We ran r2SCAN, against HSE06's band edges on Cu replacing Zn in Cs2Zn2BeTe4 in No. 72 and found that its acceptor transition level of the dopant relative to the valence-band maximum is 1.03 eV and its depth of the defect's deepest level from the nearer band edge is 1.03 eV. We ran DFT-HSE06 on SrMg2As2 in No. 62 and found that its HSE06 hole complexity factor is 1.1, its smallest principal hole effective mass (HSE06) is 0.52 m_0, its maximum effective mass of holes over all directions with the HSE06 hybrid functional is 2.62 m_0, its smallest HSE06-calculated vertical energy distance from the hole band to the next band near the VB edge is 0.06 eV, its assured hole Fermi surface complexity factor (HSE06) is 1.1 and its assured HSE06 hole DOS effective mass is 0.92 m_0. When the (0001) surface of LaYO3 in R-3 is calculated with DFT-r2SCAN, the surface energy γ is 0.87 J/m². We ran DFT-r2SCAN on Ni20Zn3B6 in No. 225 and found that its enthalpy of formation is -0.27 eV atom⁻¹. When NdAgCl4 in P3 is calculated with DFT-HSE06 (remark: 4f levels left out), the calculated band gap is 4.87 eV. We ran r2SCAN+rVV10 on Rb4Hf11Te24 in No. 162 and found that its enthalpy of formation is -1.00 eV atom⁻¹. When FeNi2 in No. 164 is calculated with DFT-r2SCAN, the magnetic moment per atom is 1.41 μB per atom. In experiments on FeNi2 (alloy, Fm-3m), the saturation moment per atom is 1.444 μB (2 K, SQUID). When Ca5V3O13 in No. 2 is calculated with r2SCAN+U, the volume is 13.3 Å³/atom. We ran r2SCAN+rVV10 on Li8ThTe6 in R-3 and found that its magnetic moment per atom is 0.00 μB per atom. We ran DFT-r2SCAN on Li2Mg2Hf3B10 in No. 156 and found that its mean surface energy of the equilibrium morphology is 0.82 J/m², its Wulff area fraction of the main facet family is 78 %, its flatness of the crystal's equilibrium form is 7.19, its elongation of the Wulff shape is 1, its equilibrium morphology sphericity is 0.53 and its ΔEf (5 nm particle) is -0.504 eV atom⁻¹. We ran DFT-PBEsol on Li5Nb8O16 in P-3m1 and found that its magnetic moment per atom is 0.00 μB per atom. When Ni3Cd2Ga2 in No. 139 is calculated with DFT-r2SCAN, the bulk modulus B0 is 120 GPa. We ran DFT-r2SCAN on the Mn2FeRh4Pb(001) surface in No. 59 and found that its surface energy γ is 1.16 J/m². We ran r2SCAN+rVV10 on La3Ga2Se7 in No. 4 and found that its enthalpy of formation is -1.74 eV atom⁻¹. We ran r2SCAN, harmonic on SrPdC4 in No. 191 and found that its min. optical phonon freq. at Γ (DFT-r2SCAN, neg. if imag.) is 43 cm^-1, its frequency of the top phonon branch at Γ at the r2SCAN level, ignoring LO-TO splitting is 1419 cm^-1, its DFT (r2SCAN) frequency of the lowest-lying period-doubling lattice mode (imaginary taken as negative) is 19 cm^-1, its r2SCAN most negative phonon frequency (0 if no imaginary modes) is 0 cm^-1, its highest lattice vibrational frequency from the r2SCAN meta-GGA is 1575 cm^-1 and its average phonon frequency (r2SCAN) is 630 cm^-1. We ran DFT-r2SCAN on Ni3IrO4 in Pm-3m and found that its shear modulus of elasticity is 45 GPa and its modulus of elasticity is 125 GPa.